When LaZn3C2 (lanthanum zinc carbide) (space group No. 191) is calculated with WC, the lowest zone-centre optic mode frequency (negative when imaginary) is -311.1 1/cm. When intermetallic Au2CuSn (space group No. 12) (pressure: 0.5 GPa) is calculated with rSCAN, the density of states within about 0.2 eV of the Fermi energy is 0.258 states/eV per atom and the average electron speed at the Fermi level is 9.659 10⁵ m/s. We ran LAK on PbTiN2 (lead titanium nitride) (space group No. 166) and found that its density of states within about 0.2 eV of the Fermi energy is 0.115 states/eV per atom. When Li2Cr2TeO6 (space group No. 12) is calculated with PBE+U, the net magnetization is 0.00 μB per atom. We ran DFT (r2SCAN) on ZrMoSiGe (space group No. 47) (pressure: 6 GPa) and found that its cell volume per atom is 16.0 A^3/atom. We ran DFT (r2SCAN) on Si2GeSn (space group No. 156) (ε_biax = -1.5% in the (0001) plane) and found that its strain perpendicular to the (0001) plane is 0.944 %. When Sr3CdFe2O6 (space group C2/m) (+1.6% biaxial strain in the (100) plane, other dimensions held) is calculated with PW91, the largest local spin magnetic moment μ_spin is 3.187 μ_B, the strain energy E_s is 5.854 meV/atom and the mean biaxial stress (tension positive) is 3.868 GPa. When Sn2GeSi2 (space group No. 160) (ε_biax = -1% in the (0001) plane) is calculated with DFT-PBEsol, the strain perpendicular to the (0001) plane is 0.474 %. When CoCO3 (space group R-3c) (on the lattice of MnCO3) is calculated with DFT-PBE, the net magnetization is 0.00 μB per atom. We ran BKS (force field) on stishovite (SiO2) (space group P42/mnm) (+4.5% shear strain between [001] and [110]) and found that its strain energy E_s is 13.29 meV/atom and its shearing stress is 12.41 GPa. We ran PBEsol0 on cubic SrSnO3 (space group No. 221) and found that its calculated band gap is 3.39 eV. In the lab, SrSnO3 (orthorhombic, Pnma) shows an optical gap of 3.88 eV (powder, UV-Vis reflectance). We ran DFT (r2SCAN) on Ca2TiVO6 (space group P4/mmm) (at 3 GPa) and found that its spin polarisation of the electronic states near the Fermi level is 99.13 %. When CdZnTe2 (cadmium zinc telluride) (space group No. 156) (uniaxial strain ε = +0.8% along [1-100]) is calculated with DFT-PBEsol, the lattice parameter a is 4.445 Å, the length of lattice vector c is 7.313 Å, the density is 5.779 g/cc, the mean nearest-neighbor separation is 2.680 Å, the minimum first-shell distance around Cd is 2.776 Å and the maximum first-shell Cd–neighbour separation r_max is 2.801 Å. We ran DFT-PBE on AlSbP2Cl2 (space group P2/m) and found that its E_f is -0.30 eV per atom. When NbCrN2 (niobium chromium nitride) (space group No. 123) (uniaxial strain ε = +3% along [100]) is calculated with DFT-PBEsol, the density of states within about 0.2 eV of the Fermi energy is 0.475 states/eV per atom, the average electron speed at the Fermi level is 5.699 10⁵ m/s, the spin polarisation of the electronic states near the Fermi level is 6.61 %, the largest local spin magnetic moment μ_spin is 2.421 μ_B and the uniaxial tensile stress (negative in compression) is 11.28 GPa. We ran DFT (r2SCAN) on Ru (space group Fm-3m) and found that its cell volume per atom is 13.6 A^3/atom. Experiment gives Ru (P63/mmc) a volume of 13.55 Å³/atom (diffraction).